Computed values

## RhIn6 in P4/mmm, neutral In-on-Rh antisite, 28-atom cell
PBEsol results
N(E) within ~0.4 eV of EF: 0.478 states/eV per atom

## LaRuSn3 (100) in I4mm, 9.5 Å film
r2SCAN+SOC results
remark: doubtful
N(E) within ~0.2 eV of EF: 0.587 states/eV per atom

## CuAlSTe in Ama2
HSE06 results
calculated band gap: 0.68 eV

## Hf3Zr4CN6 in P1
r2SCAN results
N(E) within ~0.4 eV of EF: 0.286 states/eV per atom

## YGe2NbO6 in Amm2, (010) surface, 9.3 Å film
HISS results
calculated minimum direct band gap: 4.465 eV

## Ra2LaOsO6 (110) in Fm-3m, 9.1 Å film
HSE06 results
remark: not the ground state; doubtful: it includes the strain energy of another functional's geometry
surface energy γ: 1.26 J/m^2

## TiAg4 in C2/m, substitutional tungsten on the titanium site, 1 in 6
r2SCAN results
length of lattice vector a: 9.151 Å
lattice constant b: 4.018 Å
cell parameter along the c axis: 6.471 Å
average bond length at the dopant site (12 nearest neighbors): 2.859 Å
volume change per atom: -0.002 %

## Zn2CrAl3O8 in R-3m, substitutional cobalt on the chromium site, 1 in 4
PBEsol results
calculated width of the largest electronic gap close to EF: 1.230 eV
calculated energy gap between occupied and unoccupied states: 1.230 eV

## TiIrGe in P-6m2, (11-20) surface, 10.6 Å film
WC results
calculated band gap: 0.00 eV
experiment: bulk TiIrGe (Pnma): band gap = 0 eV (a metal, no gap)

## Sc3ZnN in R-3c, (10-10) surface, 7.1 Å film
r2SCAN+D3(BJ) results
WF: 3.13 eV

## Cu5Si (pentacopper silicide) in Cm, neutral vacant copper site (site 1 of 5), 36-atom cell, Cu-rich
HSE06 results
remark: doubtful: it includes the strain energy of another functional's geometry
E_form: 0.62 eV

## BaLa3Ag4 in P4/mmm, neutral lanthanum antisite on the barium site, 32-atom cell
r2SCAN+SOC results
N(E) within ~0.4 eV of EF: 0.911 states/eV per atom

## CmPd3, (111) film, about 7 Å thick, with Hf for the outermost Cm
HSE06 results
calculated band gap: 0.00 eV

## TaWS2Se2, substitutional antimony on the selenium site (next to 1 Ta and 2 W) in a sheet, 1 in 12
LDA (VWN) results
N(E) within ~0.4 eV of EF: 0.446 states/eV per atom

## SnSi11 in C222, neutral tin antisite on the silicon site (site 5 of 5), 24-atom cell
r2SCAN+rVV10 results
calculated width of the largest electronic gap close to EF: 0.409 eV
calculated energy gap between occupied and unoccupied states: 0.409 eV

## ScAu3 in Pmmn, (100) surface, 9.6 Å film
PET-OMat-S (machine-learned potential) results
surface energy γ: 0.96 J/m^2

## Ba2In2O5 (barium indate) in C2/m, (001) facet, 11.9 Å film
r2SCAN results
ionization potential (IP): 4.90 eV

## TaV2Ru in F-43m
HSE06 results
remark: doubtful: it includes the strain energy of another functional's geometry
ΔHf: -0.34 eV atom⁻¹

## Al7RhNi6Ag2 in I-42m
MACE-MPA-0 (machine-learned potential) results
mean atomic volume: 13.3 Å3/atom

## MgLaIrGe2, slab model of the (100) surface, about 12 Å thick
r2SCAN results
N(E) within ~0.2 eV of EF: 0.493 states/eV per atom

## Zr6AlC4 in P21/m, Pb substituting for Al, 1 in 4
HSE06 results
N(E) within ~0.4 eV of EF: 0.269 states/eV per atom

## Pt4CoCuAl6 in I4/mmm
PBEsol results
spectral reflectance at 589 nm: 52.80 %
refractive index at 589 nm: 2.701
extinction coefficient κ (λ = 589 nm): 3.032
refractive index at 193 nm: 2.008
extinction coefficient κ (λ = 193 nm): 1.947

## Sr2Rh2GeSi in P4mm, neutral vacant rhodium site, 24-atom cell
vdW-DF3-opt2 results
N(E) within ~0.4 eV of EF: 0.607 states/eV per atom

## Y3Rh2NiIn3 in P31m
PBEsol results
N(E) within ~0.4 eV of EF: 0.648 states/eV per atom

## Ti5Si3 in P63/mcm, Re substituting for Si, 1 in 12
r2SCAN results
N(E) within ~0.4 eV of EF: 0.722 states/eV per atom

## NaPd3Ge2 in Imma, substitutional gold on the palladium site (site 2 of 2), 1 in 18
r2SCAN results
N(E) within ~0.4 eV of EF: 0.232 states/eV per atom

## K2PdNiH6 in P-3m1, Al substituting for Ni, 1 in 6
r2SCAN+rVV10 results
remark: doubtful: it includes the strain energy of another functional's geometry
energy of substitution: 0.45 eV

## VW3CN3 in P3m1
r2SCAN+SOC results
N(E) within ~0.4 eV of EF: 0.393 states/eV per atom

## FeGa3 (iron trigallide) in P42/mnm, substitutional ruthenium on the iron site, 1 in 8
HSE06 results
remark: doubtful: it includes the strain energy of another functional's geometry
energy of substitution: -2.21 eV

## P-Ti3AlC, substitutional scandium on the titanium site, 1 in 24
HISS results
N(E) within ~0.4 eV of EF: 0.432 states/eV per atom

## Hf3AuGa3 in C2/m
PET-OMat-S (machine-learned potential) results
polycrystalline shear modulus in the Voigt-Reuss-Hill approximation: 57.01 GPa
modulus of elasticity (Hill average): 148.6 GPa
νH: 0.303
isotropic aggregate VP: 4.101 km/s
transverse elastic wave velocity in the polycrystal: 2.181 km/s
Debye characteristic temperature from elastic data: 273.6 K

## Ru4CuAl5 (101) in P4/mmm, 11.8 Å film
r2SCAN results
surface energy γ: 2.70 J/m^2